Simulation summary

Calculations on B4AsN3 (P-43m, No. 215) with revPBE yield a cell volume per atom of 7.9 Å^3/atom.
Calculations on rock salt YS with PET-OMat-S (machine-learned potential) yield a cell volume per atom of 21.1 Å^3/atom. Measurements on it find a volume of 20.65 Å³/atom (diffraction).
With DFT (PBEsol), we obtain for LiAg (P4/nmm, No. 129) (2/2 superlattice) a cell volume per atom of 16.1 Å^3/atom. In experiments on LiAg (Pm-3m), the volume is 15.90 Å³/atom (diffraction).
With DFT (PBEsol), we obtain for TiP-type ZrAs (under biaxial strain of +3.6% in the (0001) plane) a cell volume per atom of 20.6 Å^3/atom. When unstrained ZrAs (P63/mmc) is measured, the volume is 20.16 Å³/atom (diffraction).
Calculations on BAs (Fmm2, No. 42) with DFT-LDA yield a cell volume per atom of 18.2 Å^3/atom. Measurements on BAs (F-43m) find a volume of 13.63 Å³/atom (diffraction).
With DFT (PBEsol), we obtain for CaCuN (P63/mmc, No. 194) a cell volume per atom of 13.0 Å^3/atom.
With r2SCAN meta-GGA, we obtain for Zr3MoN4 (P-6m2, No. 187) a cell volume per atom of 11.5 Å^3/atom.
With rVV10, we obtain for cubic AlAs (at 1.5 GPa) a cell volume per atom of 23.4 Å^3/atom. In the lab, AlAs (F-43m) at ambient pressure shows a volume of 22.67 Å³/atom (diffraction).
With DFT (PBEsol), we obtain for PdAl (P213, No. 198) a cell volume per atom of 14.3 Å^3/atom.
Calculations on 3C-SiC (F-43m) (+0.8% uniaxial strain along [110]) with PET-MAD-S 1.6 (machine-learned potential) yield a cell volume per atom of 10.4 Å^3/atom. When unstrained SiC (F-43m) is measured, the volume is 10.35 Å³/atom (diffraction).
Calculations on KZnSb (P-6m2, No. 187) with AM05 yield a cell volume per atom of 31.0 Å^3/atom. When KZnSb (P63/mmc) is measured, the volume is 31.24 Å³/atom (diffraction).
With PET-OMat-S (machine-learned potential), we obtain for hexagonal LiO (P63/mmc, No. 194) (under biaxial strain of -1.5% in the (11-20) plane) a cell volume per atom of 8.1 Å^3/atom. As measured, unstrained LiO (P63/mmc) has a volume of 8.37 Å³/atom (diffraction).
Calculations on vacancy-ordered double perovskite Cs2SnCl6 with PBEsol+D3(BJ) yield a cell volume per atom of 28.2 Å^3/atom. Measurements on it find a volume of 30.78 Å³/atom (diffraction).
With LAK, we obtain for rock salt SrS (uniaxially strained by +0.5% along [001]) a cell volume per atom of 28.1 Å^3/atom. Measurements on unstrained SrS (Fm-3m) find a volume of 27.14 Å³/atom (diffraction).
Calculations on W2Al3 (I4/mmm) with r2SCAN meta-GGA yield a cell volume per atom of 15.3 Å^3/atom.
With vdW-DF-C09, we obtain for MoP (P-6m2, No. 187) (at 4 GPa) a cell volume per atom of 14.1 Å^3/atom. As measured, MoP (P-6m2) at ambient pressure has a volume of 14.35 Å³/atom (diffraction).